Simulation summary

With HSE06 hybrid DFT, we obtain for CuC2N2S2 [P-1, No. 2] a largest spin moment on one atom of 0.616 μB. As measured, CuC2N2S2 (P-1) has an ordered moment of 0.3 μB (for Cu, at 1.4 K, by neutron diffraction, on a powder).
Calculations on W3Ti2 [R-3m, No. 166] (biaxial ε∥ = +2%, (0001) plane) with r2SCAN+rVV10 yield a density of states within about 0.2 eV of the Fermi level of 1.117 states/eV per atom.